DFT results

* fluorite-type lanthanum dihydride, +3% biaxial strain in the (110) plane, other dimensions held: r2SCAN meta-GGA calculated band gap 0.00 eV [measured: unstrained LaH2 (Fm-3m): band gap = 0 eV (a metal, no gap)]
* MgGaAlSeS2Te [P1], -1.6% biaxial strain in the (001) plane: HSE12 volume 25.2 Å³ per atom
* Y2ZnPd3 [R-3m]: r2SCAN meta-GGA bulk modulus 115 GPa
* ZrPdSi [P-6m2]: HSE06 hybrid DFT calculated band gap 0.00 eV
* A15 Mo3Ge: r2SCAN meta-GGA formation energy -0.16 eV per atom [measured: formation enthalpy = -21 kJ/mol, or -0.0544 eV/atom]
* Be3Hg5S6Se2 [P3m1]: r2SCAN meta-GGA volume 22.1 Å³ per atom
* AuPd2In3 [P4/mmm]: SG4 density of states within about 0.2 eV of the Fermi level 0.311 states/eV per atom
* CsRbH2I4 [I422]: MS0 mean electron effective mass 0.71 electron masses
* zinc tin antimonide (ZnSnSb2) [I-42d], +1.5% biaxial strain in the (110) plane: DFT (PBEsol) (remark: without LO-TO splitting) highest zone-center phonon frequency 197 cm⁻¹
* K2NaIrH6 [Fm-3m], +1.6% biaxial strain in the (110) plane, other dimensions held: HSE06 hybrid DFT calculated smallest direct gap 3.795 eV
* PdZr2 [I4/mcm]: r2SCAN meta-GGA (remark: without LO-TO splitting) highest zone-center phonon frequency 229 cm⁻¹
* Pb4SnTe5 [R-3m], -2% biaxial strain in the (0001) plane: HSE06 hybrid DFT calculated band gap 0.61 eV [measured: Pb0.8Sn0.2Te (alloy, Fm-3m): band gap = 0.21 eV (300 K, p-type, near-surface region, from extrapolation of capacitance curve, electrolyte capacitance-voltage)]
* BaAg2Si2 [I4/mmm], -1% biaxial strain in the (110) plane: optB88-vdW volume 21.8 Å³ per atom
* SnSi2Ge3 [Cm], +2% biaxial strain in the (001) plane: TASK calculated band gap 0.53 eV
* Ag6TeO6 [R-3]: SevenNet-0 (machine-learned potential) (remark: doubtful: it relaxed to a cell whose proportions differ from the given one's by over 8%) bulk modulus 44 GPa
* cobalt monosilicide (CoSi) [Pnma]: r2SCAN meta-GGA volume 11.3 Å³ per atom
* HgCdZn2Te4 [P-4m2]: PBE0 calculated band gap 1.98 eV
* MgAuCu2 [I4/mmm]: HISS+SOC density of states within about 0.2 eV of the Fermi level 0.228 states/eV per atom, mean Fermi velocity 13.93 10⁵ m/s
* LiScRhP [F-43m]: RPA@r2SCAN formation energy -0.85 eV per atom
* K2ZrH6 [P-62m]: DFT-LDA hole mass (harmonic mean over directions) 2.716 m_e
* cubic magnesium peroxide: r2SCAN meta-GGA lattice constant a 4.834 Å, density 3.310 g/cm³, mean distance to the nearest neighbour 1.685 Å, mean distance from O to its nearest neighbour 1.488 Å [measured: density = 3.3 g/cm³; MgO2 (Pa-3): a = 4.839 Å (nanostructure, powder XRD matched to a JCPDF card)]
* Ba3SiSeS3O [R3m]: WC (remark: doubtful: it includes the strain energy of another functional's geometry) formation energy -1.91 eV per atom
* K3Lu3SeS5 [P31m]: r2SCAN meta-GGA hole mass (harmonic mean over directions) 0.519 m_e, highest zone-centre vibration of the computed cell 275.9 cm⁻¹, energy of mixing from KLuSe2 and KLuS2 in the P-3m1 structure 3.149 meV/atom
* CsMgH2F [P4/mmm]: DD-PBE0 calculated smallest direct gap 5.212 eV